Task: estimate the PBEsol result for KTlCr2F6 [Fm-3m] (+2% biaxial strain in the (001) plane).
Answer: mass per unit volume 5.249 g/cc, average distance from each atom to its closest neighbor 2.245 Å, minimum distance from K to its nearest neighbors 2.937 Å, longest K bond length in the first coordination shell 2.992 Å and lattice strain perpendicular to the (001) planes -1.622 %

Task: estimate the PBE result for LaSc$_{2}$N$_{3}$ [P-3m1].
Answer: mass per unit volume 5.477 g/cc, average distance from each atom to its closest neighbor 2.360 Å, lattice parameter a 3.366 Å, cell length c 8.369 Å and mean bond length between the La site and its 6 nearest neighbours 2.540 Å

Q: What does r²SCAN give for wurtzite CdS [P63mc]?
A: The mass per unit volume is 4.709 g/cc, the average distance from each atom to its closest neighbor is 2.547 Å, the lattice parameter a is 4.168 Å, the cell length c is 6.774 Å and the mean bond length between the S site and its 4 nearest neighbours is 2.548 Å.
Measurements on CdS (P63mc) find a density of 4.82 g/cm³ (300 K) and a = 5.83 Å.

Task: estimate the PBEsol result for BaZn$_{2}$PAs [P3m1].
Answer: mass per unit volume 5.551 g/cc, average distance from each atom to its closest neighbor 2.631 Å, lattice parameter a 4.173 Å, cell length c 7.418 Å and mean bond length between the Ba site and its 6 nearest neighbours 3.199 Å

Q: What does PBE+D3(BJ) give for 3R-niobium disulfide [R3m]?
A: The mass per unit volume is 4.709 g/cc, the average distance from each atom to its closest neighbor is 2.464 Å, the lattice parameter a is 3.299 Å, the cell length c is 17.63 Å and the mean bond length between the Nb site and its 6 nearest neighbours is 2.465 Å.
Experiment gives it a density of 4.4 g/cm³ (rhombohedral, 298 K) and a = 3.329, c = 17.91 Å (3-layer polytype).

Q: What does LDA give for Ca$_{2}$TiSnO$_{6}$ [P4/mmm]?
A: The mass per unit volume is 4.791 g/cc, the average distance from each atom to its closest neighbor is 2.088 Å, the lattice parameter a is 5.510 Å, the cell length c is 3.913 Å and the mean bond length between the Ca site and its 12 nearest neighbours is 2.759 Å.

Q: What does PBEsol give for Al$_{4}$N$_{3}$P [Amm2]?
A: The mass per unit volume is 2.974 g/cc, the average distance from each atom to its closest neighbor is 1.964 Å, the lattice parameter a is 3.262 Å, the unit cell dimension b is 6.651 Å, the cell length c is 9.312 Å and the avg. 1NN shell distance (Al site) is 1.998 Å.

Q: What does PBE give for ZrNb$_{2}$TaN$_{4}$ [Cm]?
A: The mass per unit volume is 9.433 g/cc, the average distance from each atom to its closest neighbor is 2.230 Å, the lattice parameter a is 12.82 Å, the unit cell dimension b is 2.983 Å, the cell length c is 5.169 Å and the lattice angle β of the conventional cell is 113.7 degrees.